Simulation summary

* ordered Mg0.2Zn0.8Te (space group Cm): DFT-r2SCAN lattice constant a 7.560 Å, lattice constant b 4.365 Å, lattice constant c 18.09 Å
* HfZrAs4 (space group Pmn21): DFT-PBEsol lattice constant a 3.661 Å, lattice constant b 6.757 Å, lattice constant c 8.962 Å, density 8.530 g/cm³, mean distance to the nearest neighbour 2.700 Å, shortest distance between two atoms 2.572 Å
* antimony(III) sulfide (space group Pnma): PBE+D3(BJ) lattice constant a 11.16 Å, lattice constant b 3.842 Å, lattice constant c 10.91 Å; vs expt.: a = 11.299, b = 3.831, c = 11.227 Å (diffraction, on the paper's own axes)
* NiCuAl2 (space group P4/mmm): DFT-PBEsol lattice constant a 2.891 Å, lattice constant c 5.876 Å, density 5.958 g/cm³, mean distance to the nearest neighbour 2.499 Å, shortest distance between two atoms 2.481 Å
* ordered Cd0.5Zn0.5Cl2, isolated sheet: DFT-PBE lattice constant a 3.746 Å, lattice constant b 6.526 Å, mean distance to the nearest neighbour 2.528 Å, height between the outermost atoms 2.842 Å, mean distance from Cd to its 6 nearest neighbours 2.652 Å
* C15 Laves phase BaPd2 (space group Fd-3m), Au substituting for Pd, 1 in 16: DFT-r2SCAN lattice constant a 8.041 Å, mean distance from the doped site to its 6 nearest neighbours 2.841 Å, change in volume per atom 0.819 %
* ferrosoferric oxide (space group Fd-3m): DFT-PBEsol (remark: not the ground state) lattice constant a 8.063 Å; vs expt.: a = 8.391 Å (spinel, synthetic)
* WTa3N4 (space group P-6m2), vanadium-for-Ta substitution (site 2 of 2), substitution level 1/12: DFT-r2SCAN lattice constant a 2.918 Å, lattice constant c 11.45 Å, mean distance from the doped site to its 6 nearest neighbours 2.199 Å, change in volume per atom -1.139 %
* La2Si3N4O3 (space group P-421m): DFT-PBEsol lattice constant a 7.771 Å, lattice constant c 5.103 Å, density 5.023 g/cm³, mean distance to the nearest neighbour 1.818 Å, shortest distance between two atoms 1.653 Å; vs expt.: a = 7.89, c = 5.11 Å
* Mg5Ge (space group R32): DFT-PBE lattice constant a 5.403 Å, lattice constant c 15.28 Å
* ordered Ge0.1Si0.9 (space group Cm), In-for-Si substitution (site 1 of 9), substitution level 1/27: DFT-PBEsol lattice constant a 12.89 Å, lattice constant b 3.868 Å, lattice constant c 9.502 Å, mean distance from the doped site to its 4 nearest neighbours 2.536 Å, change in volume per atom 1.800 %
* Pt2CoFe9 (space group P2/m): DFT-r2SCAN lattice constant a 5.075 Å, lattice constant b 4.146 Å, lattice constant c 7.149 Å
* ordered Hf0.5Ti1.5N (space group Pmn2_1), C-for-N substitution (next to 2 Hf and 4 Ti), 12.5% C-doped: DFT-r2SCAN lattice constant a 3.099 Å, lattice constant b 10.08 Å, lattice constant c 5.059 Å, mean distance from the doped site to its 6 nearest neighbours 2.155 Å, change in volume per atom 0.767 %
* WSSe (space group P-3m1), P substituting for Se, 25% P: PBE+D3(BJ) lattice constant a 3.206 Å, lattice constant c 12.20 Å, mean distance from the doped site to its 3 nearest neighbours 2.431 Å, change in volume per atom -2.568 %
* Al4CuIr (space group I422): DFT-PBEsol lattice constant a 6.028 Å, lattice constant c 4.958 Å
* ScGa2AlN4 (space group P-42m), Ge substituting for Sc, 1 in 4: DFT-PBEsol lattice constant a 4.560 Å, lattice constant c 4.516 Å, mean distance from the doped site to its 4 nearest neighbours 1.898 Å, change in volume per atom -0.816 %
* NbSSe (space group Pm): r2SCAN+D3(BJ) lattice constant a 5.899 Å, lattice constant b 3.399 Å, lattice constant c 6.544 Å, β of the conventional cell 107.9 °
* Sc4AlN5 (space group C2/m): DFT-r2SCAN lattice constant a 10.37 Å, lattice constant b 3.130 Å, lattice constant c 7.670 Å
* Sn2Si3Ge5 (space group Cm), Ga substituting for Si (site 3 of 3), 1 in 9: DFT-PBEsol lattice constant a 7.064 Å, lattice constant b 4.083 Å, lattice constant c 16.93 Å, mean distance from the doped site to its 4 nearest neighbours 2.474 Å, change in volume per atom -0.052 %
* cubic antiperovskite lithium oxide chloride: DFT-r2SCAN lattice constant a 3.838 Å; vs expt.: a = 3.91 Å (antiperovskite)
* normal spinel magnesium aluminium oxide: DFT (LDA) lattice constant a 8.023 Å; vs expt.: a = 8.086 Å (spinel)
* Al12Nb (space group Im-3): DFT-PBEsol lattice constant a 7.614 Å
* Al9AuCoCa (space group P-6m2), Ga-for-Al substitution (10-fold site), substitution level 1/18: DFT-PBEsol lattice constant a 8.040 Å, lattice constant c 3.874 Å, mean distance from the doped site to its 10 nearest neighbours 2.802 Å, change in volume per atom -0.188 %
* Al5InAs6 (space group P-3m1), Pb-for-Al substitution (site 2 of 3), 5% Pb-doped: DFT-r2SCAN lattice constant a 3.811 Å, lattice constant c 18.48 Å, mean distance from the doped site to its 8 nearest neighbours 2.907 Å, change in volume per atom 2.270 %